Simulation summary

Ge6S3Se5Sn2 (space group Pm)
functional: DFT-PBE
conduction-band effective mass: 0.26 m_e

moganite (silicon dioxide), (001) face, 13.7 Å film
functional: HSE06@PBE
CBM depth below vacuum: 4.1 eV
measured: SiO2 (amorphous): electron affinity = 0.9 eV (300 K, approximate)

antimony tritelluride (Sb2Te3), atomically thin sheet
functional: LAK
CBM depth below vacuum: 4.1 eV

Bi3SbSeTe5 (space group Pm)
functional: HSE06@PBE
computed direct gap Eg,dir: 0.519 eV

O3Tl4 (space group P2_1/m), atomically thin sheet, 2 layers
functional: rev-vdW-DF2
conduction-band effective mass: 0.35 m_e

AgCuSc2 (space group Fm-3m)
functional: DFT-r2SCAN
N(E) within ~0.4 eV of EF: 0.757 states/eV per atom

C2ScTa (space group R-3m), (11-20) face, 6.3 Å film
functional: DFT-PBE
N(E) within ~0.2 eV of EF: 0.189 states/eV per atom

Ga3Ge2 (space group R-3m)
functional: DFT-PBE
V/N: 19 Å³/atom

graphite (carbon) (space group P6_3/mmc), atomically thin sheet, 2 layers
functional: rev-vdW-DF2
mean distance to the closest neighbouring atom: 1.423 Å
separation of the outermost nuclei along the surface normal: 3.349 Å
average layer-to-layer distance: 3.349 Å

MnP-type chromium monophosphide, (100) face, 5.3 Å film
functional: DFT-PBE
remark: doubtful
workfunction: 5.0 eV

F3KRb2 (space group C2/c)
functional: PET-MAD-S 1.6+D3(BJ) (machine-learned potential)
shear modulus (VRH average): 16.24 GPa
Hill-averaged Young's modulus: 42.07 GPa
frequency of the highest optical mode at Γ in the computed cell: 263.0 1/cm
KF–RbF mixing energy (Fm-3m endmembers as reference): 5.983 meV per atom
Poisson's ratio from the Hill-averaged bulk and shear moduli: 0.296
polycrystalline longitudinal elastic wave velocity vl: 3.963 km s⁻¹

CN2Nb2V (space group I4/mmm), neutral Nb vacancy defect, 30-atom cell
functional: optB88-vdW
N(E) within ~0.4 eV of EF: 0.441 states/eV per atom

antifluorite dimagnesium germanide, (311) face, 17.3 Å film
functional: DFT-r2SCAN
surface energy σ: 1.3 J/m^2

zirconium titanate (ZrTiO4) (space group P2/c), vanadium at the Zr position, 1 in 6
functional: RPBE+U
total spin magnetic moment of the cell: 1 Bohr magnetons
highest spin moment of any atom: 1.023 Bohr magnetons

Rh2Ru5 (space group C2/m), Ir at the Rh position, 1 in 10
functional: DFT-r2SCAN
lattice parameter a: 8.882 Å
cell length b: 2.677 Å
lattice constant c: 8.050 Å
average bond length at the dopant site (12 nearest neighbors): 2.688 Å
change in average atomic volume: 0.100 %

N3Nb2Ta (space group R32), (10-10) face, 5.9 Å film
functional: DFT-r2SCAN
surface energy σ: 3.2 J/m^2

vacancy-ordered double perovskite rubidium hexachlorostannate(IV) (space group Fm-3m)
functional: PBE0@PBE
computed direct gap Eg,dir: 4.625 eV
measured: optical gap = 4.42 eV (powder, diffuse reflectance)

H2O6V2Zr (space group P-3m1), atomically thin sheet, 2 layers
functional: MACE-MPA-0+D3(BJ) (machine-learned potential)
energy of cleavage: 0.1 J/m^2

GeSi2Sn (space group R3m), (11-20) face, 8.2 Å film, hydrogen-capped
functional: revPBE
ionization potential (IP): 4.6 eV

D022 tantalum trialuminide, Ti at the Ta position, 1 in 9
functional: DFT-PBEsol
lattice parameter a: 3.828 Å
lattice constant c: 8.514 Å
average bond length at the dopant site (12 nearest neighbors): 2.798 Å
change in average atomic volume: -0.008 %

Bi3SbTe6 (space group Pm), atomically thin sheet, 2 layers
functional: PBE+D3(BJ)
remark: doubtful
CBM depth below vacuum: 4.4 eV

4H-zinc(II) selenide, (10-10) face, 3.5 Å film
functional: HSE06@PBE
computed direct gap Eg,dir: 3.168 eV
measured: bulk ZnSe (F-43m): band gap = 2.8 eV (bulk)

NiPtSi2 (space group Pmn2_1), (100) face, 10.6 Å film
functional: WC
surface energy σ: 2.0 J/m^2

Au (space group Fm-3m)
functional: DFT-r2SCAN
lattice parameter a: 4.146 Å
D_calc: 18.36 g/cc
mean distance to the closest neighbouring atom: 2.931 Å
min. internuclear distance: 2.931 Å
measured: a = 4.08 Å (fcc), density = 19.3 g/cm³ (fc cubic, 293 K)

BiSbSeTe2 (space group C2/m), atomically thin sheet, 1 layer
functional: PBE+D3
CBM depth below vacuum: 4.2 eV

C2Mo2P3W3 (space group P3m1)
functional: DFT-r2SCAN
lattice parameter a: 3.087 Å
lattice constant c: 15.47 Å

AsFe2Ni2P (space group R-3m), (11-20) face, 3.7 Å film
functional: DFT-PBEsol
N(E) within ~0.2 eV of EF: 0.625 states/eV per atom
spin polarization near EF: -29.85 %
highest spin moment of any atom: 2.093 Bohr magnetons

Ge4S3Se, atomically thin sheet
functional: DFT-PBE
ionization potential (IP): 4.8 eV

BaSi4Sr (space group P2/m), La at the Ba position, 1 in 4
functional: revPBE
N(E) within ~0.4 eV of EF: 0.330 states/eV per atom

diamond cubic Si (space group Fd-3m), (110) surface, 7.7 Å film, hydrogen-capped
functional: DFT-HSE06
ionization potential (IP): 5.2 eV

IrAl3 (space group P63/mmc), Zn substituting for Al (3-fold site), 4.17% Zn
functional: DFT-PBE
lattice parameter a: 4.300 Å
lattice constant c: 7.791 Å
average bond length at the dopant site (3 nearest neighbors): 2.544 Å
change in average atomic volume: -0.026 %

InN6Sc2Y3 (space group Pmm2)
functional: DFT-PBEsol
lattice parameter a: 3.328 Å
cell length b: 4.736 Å
lattice constant c: 9.913 Å